DFT results

IrNiSi2 (space group Pmc21) was studied in DFT (PBE), where its electronic DOS in a window of about ±0.2 eV centered on the Fermi energy equals 0.338 states/eV per atom, its VRH shear modulus G equals 76.81 GPa and its VRH Young's modulus equals 202.5 GPa.
Within r2SCAN meta-GGA, a WC-type molybdenum mononitride(11-20) slab (space group P-6m2) (film thickness 4.3 Å) is found to have an electronic DOS in a window of about ±0.2 eV centered on the Fermi energy of 0.712 states/eV per atom.
Within DFT (PBE), a CuPt-ordered AlInP2(11-20) slab (film thickness 4.0 Å) is found to have a nearest-neighbor distance averaged over all atoms of 2.366 Å, a vertical distance between the film's topmost and bottommost nuclei of 2.661 Å and a shortest nearest-neighbor distance of 2.308 Å.
Within MACE-MPA-0 (machine-learned potential), Fe9In2GeC3 (space group P-3m1) is found to have a shear sound speed (polycrystalline) of 3.486 km/s and a θD^el of 514.6 K.
an AgIn(100) slab (space group C2/m) (film thickness 9.6 Å) was studied in DFT (PBE) (remark: doubtful), where its electronic DOS in a window of about ±0.2 eV centered on the Fermi energy equals 0.374 states/eV per atom.
Within DFT (PBE), alpha-sodium disulfide is found to have a volume per atom of 23.1 Å³ per atom. Measurements on NaS (R-3m) find a volume of 26.23 Å³/atom (diffraction).
Within HSEsol, a substitutional I impurity at the S site (IS) (6-fold site) in a sheet of Sb2S3 (antimony(III) sulfide) (biaxial strain ε∥ = -0.5%, I doping level 8.33%) is found to have a calculated energy gap between occupied and unoccupied states of 0.000 eV.
Within HSE06+D3(BJ), a (111)-oriented film of Ag2O (argentous oxide) (approx. thickness 11 Å, Se instead of the outermost O) is found to have an ionization potential of 5.86 eV.
A (001)-oriented film of ScP (scandium phosphide) (approx. thickness 11 Å, Ti instead of the outermost Sc) was studied in DFT (PBE), where its nearest-neighbor distance averaged over all atoms equals 2.498 Å, its vertical distance between the top and bottom atoms equals 7.952 Å and its nearest-neighbour distance from a substitution site to the rest of the slab equals 2.353 Å.
The (001) surface plane of HfZrO4 (HZO) (space group P21) (film thickness 5.2 Å) was studied in WC, where its ionization potential equals 4.35 eV.
Within DFT-LDA, CdPdO2 (space group Pmna) (remark: doubtful) is found to have a hole effective mass (harmonic mean over directions) of 1.177 m₀.
Sb substituting for Se (site 1 of 3) in W3MoS5Se3 (space group P3m1) (1 in 9) was studied in DFT-LDA (remark: doubtful), where its total magnetization of the cell equals 0.001 μB and its maximum site-projected spin moment equals 0.000 μB.